Calculations on cubic perovskite strontium stannate with LAK yield a volume of 13.6 Å³ per atom. In the lab, SrSnO3 (Pnma) shows a volume of 13.07 Å³/atom (diffraction). Calculations on Cs2HgO2 [I4/mmm] with DFT (PBE) yield a volume of 30.2 Å³ per atom. When it is measured, the volume is 27.46 Å³/atom (diffraction). With DFT (PBE), we obtain for AlInPAs [Pmm2] (-1.2% biaxial strain in the (001) plane) a volume of 24.6 Å³ per atom. With DFT-LDA, we obtain for InGaAsSb [R3m] (+3% biaxial strain in the (0001) plane) a volume of 29.0 Å³ per atom. Calculations on FeRuSr2O6 [Fm-3m] with DFT (PBEsol) (remark: doubtful) yield a volume of 11.6 Å³ per atom. Calculations on Al2InScO6 [R3] (-1% biaxial strain in the (10-10) plane) with DFT (PBEsol) yield a volume of 9.9 Å³ per atom. With DFT (PBEsol), we obtain for Ge3N4 [I-43d] (at 2 GPa) a volume of 11.2 Å³ per atom. With DFT (PBEsol), we obtain for HfNiSi [F-43m] (+2.25% uniaxial strain along [001]) a volume of 15.9 Å³ per atom. Calculations on GaIn2PAs2 [Imm2] with DFT (PBEsol) yield a volume of 25.3 Å³ per atom. With DFT (PBEsol), we obtain for CoRu [Pm] (-0.75% biaxial strain in the (001) plane) a volume of 11.8 Å³ per atom. With DFT (PBE), we obtain for In4Ni2Lu [Pnma] a volume of 19.8 Å³ per atom. Calculations on 6H-SiC [P63mc] with DFT-LDA yield a volume of 10.3 Å³ per atom. In experiments on it, the volume is 10.36 Å³/atom (6-layer polytype, diffraction). Calculations on CuCo [Pmmn] with RPBE yield a volume of 11.8 Å³ per atom. Calculations on potassium antimonide [P63/mmc] with DFT (PBE) yield a volume of 43.8 Å³ per atom. Experiment gives it a volume of 42.02 Å³/atom (diffraction). With DFT (PBEsol), we obtain for cubic perovskite MoCaO3 [Pm-3m] (at 12 GPa) a volume of 11.4 Å³ per atom. Measurements on MoCaO3 (Pnma) at ambient pressure find a volume of 11.84 Å³/atom (diffraction). With DFT (PBE), we obtain for WN [P63/mmc] a volume of 10.2 Å³ per atom. In the lab, WN (P-6m2) shows a volume of 10.23 Å³/atom (diffraction).